Simulation summary

## PtS6SnTi (space group No. 146), at 6 GPa
PET-MAD-S 1.6+D3(BJ) (machine-learned potential) results
remark: without LO-TO splitting
highest-frequency Γ mode without LO–TO splitting: 366 cm⁻¹

## CClO2Pb (space group No. 12), +2% biaxial strain in the (010) plane, other dimensions held
DFT (PBEsol) results
remark: without LO-TO splitting
highest-frequency Γ mode without LO–TO splitting: 1627 cm⁻¹

## AsGaNa (space group No. 12), -3% biaxial strain in the (001) plane
HSE06 hybrid DFT results
remark: without LO-TO splitting
highest-frequency Γ mode without LO–TO splitting: 282 cm⁻¹

## CCuNS (space group No. 186), +1% biaxial strain in the (10-10) plane
r2SCAN meta-GGA results
remark: without LO-TO splitting
highest-frequency Γ mode without LO–TO splitting: 2196 cm⁻¹
experimental value: unstrained CCuNS (3-layer polytype, R3m): highest zone-centre phonon = 2173 cm⁻¹ (powder, Raman)

## Bi2LaPt (space group No. 129)
DFT (PBEsol) results
remark: without LO-TO splitting
highest-frequency Γ mode without LO–TO splitting: 128 cm⁻¹

## ILa2O4Tm (space group No. 123)
SevenNet-l3i5 (machine-learned potential) results
remark: without LO-TO splitting
highest-frequency Γ mode without LO–TO splitting: 530 cm⁻¹

## ordered Mg0.75Hg0.25Te (space group No. 215), at 6 GPa
r2SCAN meta-GGA results
remark: without LO-TO splitting
highest-frequency Γ mode without LO–TO splitting: 312 cm⁻¹

## MnV2 (space group No. 139)
DFT (PBEsol) results
remark: without LO-TO splitting
highest-frequency Γ mode without LO–TO splitting: 359 cm⁻¹

## CNTa2Zr2 (space group No. 10)
SevenNet-0 (machine-learned potential) results
remark: without LO-TO splitting
highest-frequency Γ mode without LO–TO splitting: 627 cm⁻¹

## CdO (space group P3m1)
DFT (PBEsol) results
remark: without LO-TO splitting
highest-frequency Γ mode without LO–TO splitting: 447 cm⁻¹
experimental value: CdO (rocksalt, Fm-3m): highest zone-centre phonon = 262 cm⁻¹ (infrared measurements)

## Al3Cu3Ir2 (space group No. 189)
SevenNet-l3i5 (machine-learned potential) results
remark: without LO-TO splitting
highest-frequency Γ mode without LO–TO splitting: 428 cm⁻¹

## Mg3S2Te4Zn3 (space group No. 156)
MACE-MPA-0 (machine-learned potential) results
remark: without LO-TO splitting
highest-frequency Γ mode without LO–TO splitting: 348 cm⁻¹

## Ag2C4KN4Na (space group No. 10)
HSE06 hybrid DFT results
remark: without LO-TO splitting
highest-frequency Γ mode without LO–TO splitting: 2261 cm⁻¹

## Cr3Si (space group No. 223), -3.6% biaxial strain in the (001) plane, other dimensions held
PET-OMat-S (machine-learned potential) results
remark: without LO-TO splitting
highest-frequency Γ mode without LO–TO splitting: 488 cm⁻¹

## GaPt4Si (space group No. 123)
HSE06 hybrid DFT results
remark: without LO-TO splitting
highest-frequency Γ mode without LO–TO splitting: 374 cm⁻¹

## SnSi2 (space group I-4m2)
DFT (PBEsol) results
remark: without LO-TO splitting
highest-frequency Γ mode without LO–TO splitting: 434 cm⁻¹